compound & space group & case & functional & result & experimental value \\
\hline
Co4 Ni1 Pt1 & Pmn21, No. 31 & SL with (m, n) = (2, 2) & EAM (force field) & V/N 11.5 Å³ per atom & - \\
Fe2NiGa & F-43m & - & TPSS & magnetic moment per atom 1.21 μB/atom & saturation moment per atom = 1.222 μB (inverse Heusler, Hg2CuTi type, SQUID magnetometry) \\